Computed values

| compound | symmetry | case | theory | result | measured |
|---|---|---|---|---|---|
| MnFe2Pt2Ni5 | P4mm | Ga substituting for Ni (site 5 of 5), 20% Ga | PBEsol | mean density of states in a window of roughly ±0.4 eV centred on EF 1.066 states/eV per atom; spin polarization ratio near the Fermi energy -34.13 %; total spin magnetic moment of the cell 10.68 μ_B; max. atomic spin moment ms 2.753 μ_B | - |
| HfZr3CN3 | No. 221 | - | optPBE-vdW | mean density of states in a window of roughly ±0.4 eV centred on EF 0.314 states/eV per atom | - |
| La3Te2S | P-3m1 | Br substituting for Te, 1 in 8 | HSE06 | mean density of states in a window of roughly ±0.4 eV centred on EF 0.517 states/eV per atom | - |
| φ-AgIn2 | - | Al-on-In substitution (Al_In), 25% Al substitution | AM05 | mean density of states in a window of roughly ±0.4 eV centred on EF 0.377 states/eV per atom | - |
| Zr4Sn | No. 74 | - | TM | mean density of states in a window of roughly ±0.4 eV centred on EF 1.150 states/eV per atom | - |
| Hf4RhAu | P4/mmm | Y substituting for Hf (13-fold site), 1 in 16 | PBEsol | mean density of states in a window of roughly ±0.4 eV centred on EF 0.691 states/eV per atom | - |
| Ge5Si3C6 | Cm | Bi substituting for Ge (site 4 of 5), 1 in 15 | r²SCAN | mean density of states in a window of roughly ±0.4 eV centred on EF 0.147 states/eV per atom | - |
| β-diplatinum silicide | - | Ni-on-Pt substitution (Ni_Pt) (11-fold site), 16.7% Ni substitution | LDA | mean density of states in a window of roughly ±0.4 eV centred on EF 0.266 states/eV per atom | - |
| Ru2PtGa4 | No. 139 | neutral antisite Ru on the Ga sublattice (Ru_Ga), 28 atoms/cell | r²SCAN+SOC | mean density of states in a window of roughly ±0.4 eV centred on EF 0.488 states/eV per atom | - |
| FeRh2S4 | No. 141 | neutral missing Rh atom (v_Rh), 28 atoms/cell | PBEsol | mean density of states in a window of roughly ±0.4 eV centred on EF 0.589 states/eV per atom | - |
| manganese diboride | No. 191 | - | LDA | mean density of states in a window of roughly ±0.4 eV centred on EF 0.304 states/eV per atom; max. atomic spin moment ms 1.965 μ_B | ordered moment 2.6 μB (powder, for Mn, neutron diffraction) |
| Pd3MnPtNi7 | No. 25 | - | PBEsol | mean density of states in a window of roughly ±0.4 eV centred on EF 1.333 states/eV per atom; spin polarization ratio near the Fermi energy -42.05 %; max. atomic spin moment ms 3.466 μ_B | - |
| Ba2CaBiO6 | R-3 | neutral Ba vacancy, 30-atom cell | r²SCAN | mean density of states in a window of roughly ±0.4 eV centred on EF 0.972 states/eV per atom | - |
| Ti3V2CrC6 | No. 12 | Sc-on-Ti substitution (Sc_Ti) (site 1 of 2), substituted fraction x = 1/6 | HSE06 | mean density of states in a window of roughly ±0.4 eV centred on EF 0.152 states/eV per atom; spin polarization ratio near the Fermi energy -0.49 %; total spin magnetic moment of the cell 5.237 μ_B; max. atomic spin moment ms 2.261 μ_B | - |
| BaPtGe | No. 198 | - | SCAN | mean density of states in a window of roughly ±0.4 eV centred on EF 0.274 states/eV per atom | - |
| Ti4TaAl5 | P2/m | - | r²SCAN+SOC | mean density of states in a window of roughly ±0.4 eV centred on EF 0.715 states/eV per atom | - |